Calculated properties

When the monoclinic GeSi2N4(010) surface in P21/m, No. 11 (t_film = 5.9 Å) is calculated with PBEsol, the calculated E_g is 1.60 eV.

When orthorhombic KAlTi2O6 in Amm2, No. 38 is calculated with r2SCAN, the calculated E_g is 3.45 eV.

We ran PBEsol on the orthorhombic SbVSe4(110) surface in Imma, No. 74 (t_film = 7.7 Å) and found that its calculated E_g is 0.00 eV.

When the (110) surface of ZnTe in F-43m (13.1 Å film) is calculated with HSEsol, the calculated E_g is 2.35 eV. Measurements on bulk ZnTe (F-43m) find a band gap of 2.26 eV (bulk).

We ran PBE on rhombohedral MgZnHg6SeSTe6 in R3m, No. 160 (remark: doubtful: so small a gap may close between the k-points) and found that its calculated E_g is 0.05 eV.

We ran PBE0 on HfSnTe2Se2 in C2 and found that its calculated E_g is 1.78 eV.

When chalcopyrite copper indium diselenide is calculated with HSE06, the calculated E_g is 0.64 eV. Measurements on it find a band gap of 1.04 eV (298 K).

When the tetragonal Hf3C2N(110) surface in I4/mmm, No. 139 (t_film = 9.1 Å) is calculated with PBEsol, the calculated E_g is 0.00 eV.

We ran GLLB-SC on monoclinic InGaSeTe in Cm, No. 8 and found that its calculated E_g is 0.76 eV.

When the (110) surface of indium antimonide (InSb) (t_film = 4.6 Å) is calculated with rev-vdW-DF2, the calculated E_g is 0.97 eV. Experimentally, bulk InSb (sphalerite, F-43m) has a band gap of 0.17 eV (300 K, direct).

We ran PBE0@PBE on a 2D slab of trigonal MoSSe in P-3m1, No. 164 (2 monolayers) and found that its calculated E_g is 2.04 eV. Experiment gives MoSSe (P3m1) an optical gap of 1.68 eV (film, 1 layer, photoluminescence).

We ran r2SCAN on tetragonal MgZnO2 in P4/mmm, No. 123 and found that its calculated E_g is 2.34 eV. Experimentally, MgZnO2 (alloy, P63mc) has a band gap of 4.5 eV (film).

When the (10-11) surface of boron subarsenide (B6As) (t_film = 9.7 Å) is calculated with PBE, the calculated E_g is 0.20 eV. Measurements on bulk B6As (R-3m) find a band gap of 3.47 eV.

We ran r2SCAN on the chalcopyrite copper gallium telluride(110) surface (t_film = 6.4 Å) and found that its calculated E_g is 0.56 eV. In experiments on bulk CuGaTe2 (chalcopyrite, I-42d), the band gap is 1.23 eV.

We ran PBE on the rhombohedral Ge2SiC(11-20) surface in R3m, No. 160 (t_film = 3.5 Å) and found that its calculated E_g is 0.70 eV.

We ran LDA on the (100) surface of LaSbTe in P4/nmm (8.7 Å film) (remark: doubtful: the gap is so narrow that the bands may be crossed or inverted) and found that its calculated E_g is 0.12 eV.

When the rhombohedral MgZnSe2(11-20) surface in R3m, No. 160 (t_film = 4.1 Å) is calculated with HSE06@PBE, the calculated E_g is 3.64 eV.

We ran HSE06 on β-silicon nitride and found that its calculated E_g is 5.67 eV. Experiment gives Si3N4 (amorphous) a band gap of 5.0 eV (approximate value).

We ran PBEsol on a (0001) film of SiO2 (about 9 Å thick, with Se for the outermost O) and found that its calculated E_g is 2.38 eV.

We ran HSE03 on a sheet of W2MoS3Se3 and found that its calculated E_g is 2.11 eV.

We ran PBE+D3(BJ) on rhombohedral KO3Br in R3m, No. 160 and found that its calculated E_g is 3.84 eV.

We ran r2SCAN on orthorhombic Ca3GeS in Imma, No. 74 and found that its calculated E_g is 0.91 eV.

We ran PBE on GeSnO4 in C2 and found that its calculated E_g is 2.62 eV.

We ran LDA on the hexagonal NbSiC2(11-20) surface in P63mc, No. 186 (t_film = 8.0 Å) and found that its calculated E_g is 0.00 eV.

When the rhombohedral HfSn(11-20) surface in R-3m, No. 166 (t_film = 11.2 Å) is calculated with PBE, the calculated E_g is 0.00 eV.

When tetragonal NbMo in I41/amd, No. 141 is calculated with optB88-vdW, the calculated E_g is 0.00 eV.

We ran HSE06@PBE on trigonal Mg3Cd3TeS5 in P31m, No. 157 and found that its calculated E_g is 2.49 eV.

When orthorhombic Pt2Ag2MgPb in Imm2, No. 44 is calculated with LAK, the calculated E_g is 0.00 eV.

We ran HSE03 on a 2D slab of monoclinic ZrSnS4 in P2/m, No. 10 (4 monolayers) and found that its calculated E_g is 0.62 eV.

When paraelectric cesium dihydrogen phosphate is calculated with AM05, the calculated E_g is 5.45 eV.

We ran HSE06@PBE on a sheet of 1T-HfS2 in P-3m1 (5 layers) and found that its calculated E_g is 1.91 eV. As measured, bulk HfS2 (P-3m1) has a band gap of 1.96 eV (indirect).

When the tetragonal GeSc2Te4(100) surface in I-4m2, No. 119 (t_film = 11.7 Å) is calculated with HSE06, the calculated E_g is 1.07 eV.